Calculations on Ga replacing Ge (Ga_Ge) in Cu₂ZnGeTe₄ [#82] (1 out of 5) with vdW-DF3-opt1 (remark: doubtful: it includes the strain energy of another functional's geometry) yield a substitutional energy of -0.74 eV. With PBEsol, we obtain for a neutral vacant Sc site (Va_Sc) in RbScCr₂O₈ [#12] (periodic cell with 48 atoms) (remark: doubtful: the cell, or its vacuum, may be too small for this result) a net magnetic moment of the simulation cell (spin only) of 1 μ_B and a largest atomic spin magnetic moment of 0.097 μ_B. With LDA+SOC, we obtain for LiMnPt₂Sn₂ [#115] a density of states N(E) averaged over approximately EF ± 0.4 eV of 0.598 states/eV per atom, a largest atomic spin magnetic moment of 3.525 μ_B and a maximum on-site orbital magnetic moment (absolute value) of 0.038 μ_B. With r2SCAN+SOC, we obtain for Ag₂PdSn [#187] a calculated E_gap of 0.00 eV. Calculations on BaCuBiTe₃ [#11] with WC yield a harmonic mean of the directional hole effective masses of 0.917 m0. Calculations on Mo₂Mn₂VCo [#12] with AM05 yield an E_form of -0.11 eV per atom. With r2SCAN, we obtain for Mn substituting for Fe in Fe2CoPt3Ni2 [Pmmm] (1 in 8) a substitutional energy of -0.53 eV. Calculations on neutral Al on the Pt site (Al_Pt) in MgZr₃Pt₂PdAl₂ [#8] (27-atom cell, chemical potentials of the pure elements) with HSE06 (remark: doubtful: it includes the strain energy of another functional's geometry) yield a formation energy of 1.83 eV. Calculations on Ir₃Co₄Pt (110) [#99] (3.7-Å-thick slab) with r2SCAN yield a surface energy γ of 2.50 J m-2. With r2SCAN, we obtain for Ni₃Sn₂ (101̄1) [#166] (8.8-Å-thick slab) a mean nearest-neighbor separation of 2.498 Å, a z_max − z_min of the slab's atomic positions of 7.813 Å and a minimum interatomic distance of 2.380 Å. Calculations on Ba₂Zn₂O₂SeTe (112̄0) [#156] (10.5-Å-thick slab) with HSE06 yield a surface energy γ of 0.38 J m-2. Calculations on KCrSeTe (112̄0) [#160] (3.9-Å-thick slab) with r2SCAN+rVV10 yield a vacuum work function of 3.87 eV. With HSE06, we obtain for a neutral Al vacancy (6-fold site) in Ir2Cu3Al3 [P3m1] (32-atom cell, from the pure elements) (remark: doubtful: it includes the strain energy of another functional's geometry) a formation energy of 2.40 eV. Calculations on a neutral S-on-Ni antisite (site 1 of 2) in LiNiSO4F [P-1] (32-atom cell) with r2SCAN yield a mean outward NN displacement Δr around the defect of 0.186 Å and a maximum host-atom displacement Δr_max of 0.416 Å. With PBEsol+DMFT, we obtain for Ru replacing Ga (Ru_Ga) (site 2 of 2) in γ-gallium monoselenide (1 out of 14) a highest long-lived on-site d-electron moment in the paramagnetic (PM) phase of 0.734 μ_B and a maximum equal-time d-shell moment of 1.539 μ_B. With LDA, we obtain for La₂Ag₄ZnGa₃ [#115] a density of states N(E) averaged over approximately EF ± 0.4 eV of 0.632 states/eV per atom. Calculations on PtNi₈ (100) [#139] (7.5-Å-thick slab) with PBEsol+DMFT yield a highest long-lived on-site d-electron moment in the paramagnetic (PM) phase of 0.685 μ_B, a maximum equal-time d-shell moment of 1.050 μ_B and a quasiparticle mass enhancement factor m*/mb of 2.899. Calculations on BaRh₂Sb [#166] with OFR2 (remark: doubtful: it includes the strain energy of another functional's geometry) yield an E_form of -0.54 eV per atom. With r2SCAN, we obtain for MoNi₂Zn (110) [#123] (7.4-Å-thick slab) a density of states N(E) averaged over approximately EF ± 0.2 eV of 0.662 states/eV per atom. Calculations on cubic V₄GaSe₈ with r2SCAN yield a volume of 20.4 Å^3/atom. Measurements on it find a volume of 20.02 Å³/atom (diffraction). With PET-OMat-S+D3(BJ) (machine-learned potential), we obtain for a neutral Pt-on-S antisite (site 2 of 4) in ZrSnPt2S8 [P-3m1] (36-atom cell, from the pure elements) a formation energy of 1.23 eV. Calculations on a neutral Ga-on-Rh antisite in Mg2RhGa [P63/mmc] (32-atom cell, from the pure elements) with rev-vdW-DF2 (remark: doubtful: it includes the strain energy of another functional's geometry) yield a formation energy of 0.76 eV. With r2SCAN, we obtain for Sc₆SbAs₃S₂ [#2] a density of states N(E) averaged over approximately EF ± 0.4 eV of 0.325 states/eV per atom. With PBEsol, we obtain for La2SbTe3 [P4/nmm] a lowest optical phonon frequency at Γ (imaginary shown as negative) of 30.38 1/cm. Calculations on a neutral vacant C site (Va_C) in Y₄SnC₂Bi [#187] (32-atom cell, chemical potentials of the pure elements) with r2SCAN+D3(BJ) yield a formation energy of 1.86 eV. Calculations on an atomically thin sheet of VPtSe₄ with PBEsol+SOC (remark: doubtful) yield a conduction band minimum below the vacuum level of 4.72 eV. With r2SCAN+D4, we obtain for the (11-20) surface of GaAl3BAs5 [R3m] (5.8 Å film) a surface energy γ of 0.84 J m-2. With DD-RSH-CAM, we obtain for β-tellurium(VI) oxide a calculated widest band gap in the vicinity of the Fermi level of 3.902 eV and a calculated electronic gap between occupied and empty levels of 3.902 eV. As measured, TeO3 (R-3c) has a band gap of 3.25 eV (VF3-type rhombohedral (phase I, beta-TeO3), powder). With HSE06, we obtain for Ga₅PAs₂Sb₂ [#1] a calculated widest band gap in the vicinity of the Fermi level of 0.942 eV and a calculated electronic gap between occupied and empty levels of 0.942 eV. Calculations on the (110) surface of Fr2NaAsBr6 [Fm-3m] (7.8 Å film) with r2SCAN yield a valence band maximum below the vacuum level of 6.30 eV. Calculations on Ag12AlSn3 [P4/mmm] with PET-OMAD-S (machine-learned potential) yield a B0 of 105 GPa. Calculations on Sr₃Ca₄Zn (110) [#123] (8.2-Å-thick slab) with r2SCAN yield a surface energy γ of 0.44 J m-2.